DFT results

Formula & Space group & System & Method & Result & measured \\
\hline
LaNi$_8$P$_{24}$ & No. 200 & - & DFT (r2SCAN) & ΔE$_f$ -0.4 eV/atom & - \\
LaB$_3$O$_6$ & No. 167 & - & r²SCAN+rVV10 & volume 11 A^3/atom & LaB3O6 (C2/c): volume 10.60 Å³/atom (diffraction) \\
Mg2Hf2C & P-3m1 & - & DFT (r2SCAN) & ΔE$_f$ -0.5 eV/atom & - \\
HfZnSi & No. 62 & - & DFT (r2SCAN) & incompressibility 138 GPa & - \\
Mn$_2$Fe$_6$GeAs$_7$ & No. 6 & - & DFT (r2SCAN) & rigidity modulus 73 GPa; Young's modulus of elasticity 170 GPa & - \\
LaNi$_2$Sb$_2$ & No. 129 & neutral vacancy on the nickel sublattice, Ni-rich & DFT (r2SCAN) & defect formation enthalpy ΔH$_f$ 0.2 eV & - \\
LiNb$_2$O$_4$H & No. 166 & - & DFT (r2SCAN) & ΔE$_f$ -2.3 eV/atom & - \\
PtMo$_2$O$_8$ & No. 198 & - & hybrid DFT (HSE06) & volume 16 A^3/atom & - \\